| formula | space group | case | functional | remark | result | measured |
|---|---|---|---|---|---|---|
| FeSe | P4/nmm, #129 | on the lattice of FeTe | rVV10 | - | lowest zone-center optical phonon frequency (negative if imaginary) 134.1 1/cm | - |
| NaBiF6 | Fm-3m, #225 | on the lattice of NaSbF6 | GLLB-SC | doubtful: the pseudopotential, basis or grid may have caused an error | harmonic average of the effective mass of holes over crystal directions 2.292 m_e | - |
| MgZnSi2As4 | I-4 | -3.6% uniaxial strain along [110] | MACE-MPA-0 (machine-learned potential) | - | energy difference ΔE with respect to the unstrained lattice 7.035 meV per atom; applied uniaxial stress (σ > 0 for tension) -2.715 GPa | - |
| SnCSi6 | R3m, #160 | +1.5% biaxial strain in the (0001) plane, other dimensions held | DFT-PBE | - | energy difference ΔE with respect to the unstrained lattice 5.897 meV per atom; avg. in-plane stress (+ = tension) 3.244 GPa | - |
| TaWTe4 | P-6m2 | - | PW91 | - | DOS within ~0.2 eV of EF 0.491 states/eV per atom | - |
| KAg2PS4 | I-42m, #121 | +3% biaxial strain in the (100) plane, other dimensions held | DFT-PBEsol | - | lowest zone-center optical phonon frequency (negative if imaginary) 21.87 1/cm; average high-frequency dielectric constant 6.024; polarization-averaged long-wavelength refractive index 2.454 | - |
| Ni4N | Pm-3m | - | DFT-r2SCAN | - | lowest zone-center optical phonon frequency (negative if imaginary) 130.3 1/cm | - |
| orthorhombic perovskite NaZnF3 | - | -3% biaxial strain in the (001) plane | DFT-PBEsol | - | volume per atom 11.4 Å3/atom | unstrained NaZnF3 (Pnma): volume 11.72 Å³/atom (293 K, diffraction) |
| KLaTi2O6 | Fm-3m, #225 | on the lattice of KLaHf2O6 | DFT-PBE | doubtful | effective mass of electrons 0.67 m_e | - |
| GaAlO3 | R32, #155 | on the lattice of InAlO3 | DFT-PBEsol | - | theoretical band-gap energy 2.49 eV | GaAlO3 (alloy, R-3c): band gap 6.45 eV (film, XPS energy-loss onset) |
| Pb2ZrSnO6 | Pmm2, #25 | - | PBE+U | - | harmonic average of the effective mass of holes over crystal directions 0.688 m_e | - |
| Ga2HgSn | Cm, #8 | on the lattice of HgPb2Sn | vdW-DF2 | doubtful | ⟨vF⟩ 6.414 10⁵ m/s | - |
| L10 PtZn | P4/mmm | -2.4% biaxial strain in the (001) plane | DFT-PBEsol | doubtful | energy difference ΔE with respect to the unstrained lattice 10.03 meV per atom | - |
| MoSe2 | - | sheet, +0.5% uniaxial strain along a shortest lattice vector | DFT-PBEsol | - | conduction band minimum below the vacuum level 3.80 eV | - |
| Ba2Co2Pd3Al4 | Cmce, #64 | - | DFT-PBE | - | unit-cell parameter a 10.38 Å; lattice parameter b 14.30 Å; cell length c 5.911 Å | - |
| 3C-SiC | - | -2% biaxial strain in the (001) plane | HSE06@PBE | - | theoretical band-gap energy 2.06 eV | unstrained SiC (F-43m): band gap 2.3 eV |